Calculated properties

InGaS2 (space group #160), In_Ga^{0}, 28-atom simulation cell, with respect to the elemental phases / PBE+D3(BJ) / formation energy: 0.15 eV
HfWO4 (space group #22) / PET-MAD-S 1.6 (machine-learned potential) / volume: 12.7 Å³/atom
TaNb3V2C6 (space group #12), (1 0 0) surface, 13.8 Å thick / PBEsol / work function: 4.21 eV
Hg4ZnTe5 (space group #44), (1 0 0) surface, 9.0 Å thick / optB88-vdW / ionization potential: 5.07 eV
CdInAlO4 (space group #8), Al_In^{0}, -1.6% biaxial strain in the (11-20) plane of the ordered structure, 28-atom supercell, referenced to the pure elements / LDA (remark: doubtful: it includes the strain energy of another functional's geometry) / formation energy: -2.55 eV
InGaN2 (space group #156), v_N^{0} (site 1 of 6), 36-atom simulation cell, with respect to the elemental phases / LDA (remark: doubtful: it includes the strain energy of another functional's geometry) / formation energy: 1.76 eV
HgZnSe2 (space group #160), (11-20) surface, 4.1 Å thick / PET-MAD-S 1.6 (machine-learned potential) / surface energy: 0.23 J/m2
WPt2 (space group #71), v_W^{0}, 27-atom simulation cell / r2SCAN+SOC / density of states within about 0.4 eV of the Fermi level: 0.568 states/eV per atom
fcc nickel, (1 1 1) surface, 10.2 Å thick / LDA (remark: doubtful: it includes the strain energy of another functional's geometry) / surface energy: 2.49 J/m2 [measured: Ni (Fm-3m): mean surface energy = 2.385 J/m² (high temperature, printed temperature unit doubtful)]
Ba4Mg2In2Si3Ge (space group Fmm2) / r²SCAN / volume: 31.0 Å³/atom
germanium carbide (GeC) (space group #187), free-standing 2D crystal, 1-layer / AM05 / ionization potential: 4.82 eV
Ge3Si3N8 (space group #5), Bi_Si (site 2 of 2), 1 of 6 replaced / r²SCAN / net spin moment of the cell: 0.999 μB / largest spin moment on one atom: 0.195 μB
HfAl3 (space group C2/m), neutral Al-on-Hf antisite, 32-atom cell / PBE / density of states within about 0.4 eV of the Fermi level: 0.306 states/eV per atom
Sc2In4O9 (space group #8) / r²SCAN / electron effective mass: 0.29 m_e
PdWO4 (space group #65), free-standing 2D crystal, 2 ML / rev-vdW-DF2 / mean distance to the nearest neighbour: 1.949 Å / height between the outermost atoms: 6.616 Å / mean spacing of the layers: 4.105 Å
L10 NiPt (space group P4/mmm) / PBE / density of states within about 0.4 eV of the Fermi level: 1.421 states/eV per atom / spin polarisation near the Fermi level: -36.62 % / largest spin moment on one atom: 0.697 μB [measured: Ni0.5Pt0.5 (alloy, Fm-3m): ordered moment = 0.28 μB (for Ni, magnetic diffuse neutron scattering)]
TiSn3S4TeSe3 (space group #8) / r²SCAN / density: 4.857 g/cm³ / mean distance to the nearest neighbour: 2.579 Å / lattice constant a: 12.61 Å / lattice constant b: 7.879 Å / lattice constant c: 7.348 Å / β of the conventional cell: 122.9 °
Ga2AlP3 (space group Imm2), (010) surface, 17.5 Å film / PBE0@PBE / electron affinity: 3.76 eV
TiAlN2 (space group #156) / PBEsol / bulk modulus: 200 GPa
Rb2BiSbAl2O7 (space group P3m1) / PBE / formation energy: -2.11 eV/atom
ZnHgS2 (space group #8) / GLLB-SC / electron effective mass: 0.13 m_e
tetragonal ferrous sulfide / r2SCAN+rVV10 (remark: doubtful: it includes the strain energy of another functional's geometry) / formation energy: -0.35 eV/atom [measured: FeS (α, P-62c): formation enthalpy = -100 kJ/mol (298 K)]
Sn4As3 (space group #166), v_As^{0} (site 1 of 2), Sn-rich environment, 28 atoms per supercell / PET-MAD-S 1.6 (machine-learned potential) / formation energy: 1.30 eV
W4MoN5 (space group #38) / r²SCAN / density of states within about 0.4 eV of the Fermi level: 0.506 states/eV per atom